We ran HSE06 on GaFrO2 in I-42d, no. 122 and found that its calculated direct gap E_g,dir is 4.520 eV.
We ran HSE06 on Al2GaN3 in P4/nmm, no. 129 (+2.4% biaxial strain in the (110) plane, other dimensions held) and found that its calculated direct gap E_g,dir is 3.412 eV. In the lab, Al2GaN3 (alloy, P63mc) shows a band gap of 4.87 eV (film, optical transmittance and reflectance).
We ran BEEF-vdW on HgGeS in P3m1 (+1.2% biaxial strain in the (0001) plane) and found that its calculated direct gap E_g,dir is 1.706 eV.
We ran GW (G₀W₀@r2SCAN) on BaZrF6 in Fm-3m (on the lattice of SrZrF6) and found that its calculated direct gap E_g,dir is 10.81 eV.
We ran r2SCANh+SOC on Sr2SnO4 in Cmce and found that its calculated direct gap E_g,dir is 4.684 eV. Experimentally, it has an optical gap of 4.6 eV (roughly, at an unstated temperature, by optical absorption).
We ran TASK on Cu2ScLaO2Te2 in P4mm, no. 99 and found that its calculated direct gap E_g,dir is 1.644 eV.
We ran PBE0 on rock-salt CdS in Fm-3m (-0.5% uniaxial strain along [111]) and found that its calculated direct gap E_g,dir is 3.188 eV. As measured, unstrained CdS (P63mc) has a band gap of 2.42 eV (bulk).
When La2MgGeO6 in R-3, no. 148 (+3% uniaxial strain along [11-20], other dimensions held) is calculated with HSE06, the calculated direct gap E_g,dir is 6.052 eV, the E_strain is 9.144 meV per atom and the longitudinal stress in uniaxial tension (+) or compression (−) is 8.117 GPa.